Computed values

Nb3CN2 [Amm2] by PET-OMat-S (machine-learned potential) -> volume 12 Å³/atom
θ-aluminium oxide [C2/m, #12] by rigid-ion Morse (force field) -> volume 9 Å³/atom; vs measured: volume 9.37 Å³/atom (diffraction)
tetragonal Mn2CoPtNi12 [I4/mmm, #139] by DFT-PBEsol -> volume 11 Å³/atom
rhombohedral CsRb7O4 [R3m, #160] by DFT-PBEsol -> volume 31 Å³/atom
cubic AuGaAl [F-43m, #216] by PET-OMat-S (machine-learned potential) -> volume 19 Å³/atom
cubic aluminium antimonide [F-43m, #216] by DFT-r2SCAN -> volume 30 Å³/atom; vs measured: volume 28.86 Å³/atom (diffraction)
trigonal Ga2PAs [P3m1, #156] by DFT-PBE -> volume 22 Å³/atom
monoclinic Sn2GeSiO8 [C2, #5] by DFT-PBE -> volume 18 Å³/atom
ThCr2Si2-type BaRh2As2 by DFT (LDA) -> volume 20 Å³/atom
triclinic Pt3PdBi3Sb5 [P1, #1] by DFT-PBE -> volume 25 Å³/atom
tetragonal CoAuAgGa [P4mm, #99] by DFT-PBEsol -> volume 15 Å³/atom
orthorhombic InGaAlAs3 [Imm2, #44] by DFT-PBE -> volume 26 Å³/atom
monoclinic SnGe3Si8 [Cm, #8] by DFT-r2SCAN -> volume 22 Å³/atom
trigonal In2Al4AsP5 [P3m1, #156] by DFT-PBEsol -> volume 22 Å³/atom
monoclinic GaIn3O6 [Cm, #8] by MACE-MPA-0 (machine-learned potential) -> volume 14 Å³/atom
monoclinic Fe3Ni2 [C2/m, #12] by MACE-MPA-0 (machine-learned potential) -> volume 12 Å³/atom
TiSnTe4 [Imma] by PET-OMAD-S (machine-learned potential) -> volume 30 Å³/atom
YNi2 [Fd-3m] by DFT-r2SCAN -> volume 15 Å³/atom; vs measured: volume 15.43 Å³/atom (diffraction)
HfO2 [P42/nmc] by MACE-MPA-0+D3(BJ) (machine-learned potential) -> volume 11 Å³/atom; vs measured: HfO2 (P21/c): volume 11.53 Å³/atom (diffraction)
tetragonal BaSr3In2Ta2O12 [I4mm, #107] by DFT-PBE -> volume 14 Å³/atom
Mg5Cd2Se7 [Immm] by PET-OMat-S (machine-learned potential) -> volume 22 Å³/atom
B1 aluminium nitride by DFT-PBE -> volume 8 Å³/atom; vs measured: AlN (P63mc): volume 10.43 Å³/atom (diffraction)
monoclinic Ba2LaSbO6 [C2/m, #12] by DFT-PBEsol -> volume 16 Å³/atom
marcasite-type RuP2 [Pnnm] by CHGNet 0.3.0 (machine-learned potential) -> volume 15 Å³/atom; vs measured: volume 14.42 Å³/atom (diffraction)
orthorhombic HfZr5Au2Ag [Fmm2, #42] by DFT-r2SCAN -> volume 21 Å³/atom
h-scandium(III) nitride by DFT (LDA) -> volume 13 Å³/atom; vs measured: ScN (Fm-3m): volume 10.94 Å³/atom (diffraction)
hexagonal LaYH6O6 [P-6, #174] by DFT (LDA) -> volume 9 Å³/atom
cubic MgLaHg2 [Fm-3m, #225] by PET-MAD-S 1.6 (machine-learned potential) -> volume 25 Å³/atom
tetragonal NiCuAl2 [P4/mmm, #123] by SevenNet-0 (machine-learned potential) (remark: doubtful: it relaxed to a cell whose proportions differ from the given one's by over 8%) -> volume 13 Å³/atom
PbSi2CGe2 [Cm] by DFT-r2SCAN -> volume 20 Å³/atom
cubic Li4ZnCdCl8 [F-43m, #216] by DFT-PBE -> volume 21 Å³/atom
rhombohedral InSbSe3 [R3m, #160] by rVV10 -> volume 27 Å³/atom